Simulation summary

PET-OMat-S (machine-learned potential) predicts that alpha-rhombohedral B (biaxially strained by -2% in the (0001) plane) has an energy relative to the unstrained cell of 10.11 meV/atom and a mean in-plane stress, positive in tension of -11.59 GPa.

PET-MAD-S 1.6 (machine-learned potential) predicts that InAl2BN4 in P-42m has a volume of 10.2 Å³ per atom.

DFT (PBEsol) gives MoP in P-6m2 a lattice constant a of 3.207 Å, a lattice constant c of 3.173 Å, a density of 7.459 g/cm³, a mean distance to the nearest neighbour of 2.438 Å, a shortest distance from P to its first shell of neighbours of 2.438 Å and a longest distance from P to its first shell of neighbours of 2.438 Å. As measured, it has a = 3.23 Å (hP2) and a density of 7.34 g/cm³.

HSEsol gives zinc-blende BP in F-43m a calculated band gap of 1.91 eV. As measured, it has a band gap of 2.0 eV (adamantine, 300 K).

r2SCAN+D4 gives CaZn2Sb2 in P-3m1 (-1.5% biaxial strain in the (0001) plane) an energy relative to the unstrained cell of 4.465 meV/atom and a mean in-plane stress, positive in tension of -1.952 GPa.

DFT (PBEsol) predicts that InAl2P2As in I-4m2 has a lowest optical phonon at the zone centre (negative if imaginary) of 77.78 cm⁻¹, a mean electronic relative permittivity of 9.534, a mean lattice thermal conductivity at 300 K of 25.09 W/(m K), a lattice thermal conductivity across the c axis at 300 K of 29.16 W/(m K), a mean lattice thermal conductivity at 300 K with a single isotope of each element of 25.15 W/(m K) and a long-wavelength refractive index (mean over directions) of 3.088.

MACE-MPA-0 (machine-learned potential) gives TiNbCN in Pmm2 (remark: without LO-TO splitting) a top optical phonon of 531 cm⁻¹.

DFT (PBEsol) predicts that AlB2-type VB2 has a lattice constant a of 2.981 Å, a lattice constant c of 2.987 Å, a density of 5.242 g/cm³ and a mean distance to the nearest neighbour of 1.907 Å. As measured, it has a = 3, c = 3.05 Å (AlB2 type, approximate) and a density of 5.07 g/cm³ (hexagonal, theoretical (X-ray) density).

DFT (r2SCAN) gives B2 RuAl in Pm-3m (under uniaxial strain of +1.6% in the [110] direction, other dimensions fixed) a density of states within about 0.2 eV of the Fermi level of 0.762 states/eV per atom, a mean Fermi velocity of 5.738 10⁵ m/s, a Drude plasma energy (mean over directions) of 7.914 eV, a resistivity times mean free path, ρλ (mean over directions) of 5.639 10⁻¹⁶ Ω m², an energy relative to the unstrained cell of 3.989 meV/atom and a uniaxial stress, positive in tension of 5.901 GPa.

DFT (PBE) gives hcp Os a volume of 14.3 Å³ per atom. Measurements on it find a volume of 13.98 Å³/atom (diffraction).

DFT (PBEsol) predicts that CsCl-type AuMg has an elastic constant C44 of 59.05 GPa, a Poisson's ratio (Hill average) of 0.341, a longitudinal speed of sound in a polycrystal of 3.612 km/s, a transverse speed of sound in a polycrystal of 1.776 km/s and an elastic Debye temperature of 229.9 K.

DFT (PBEsol) gives 2H-SiC in P63mc (biaxially strained by -2.25% in the (10-10) plane) a volume of 10.0 Å³ per atom. In experiments on unstrained SiC (P63mc), the volume is 10.34 Å³/atom (diffraction).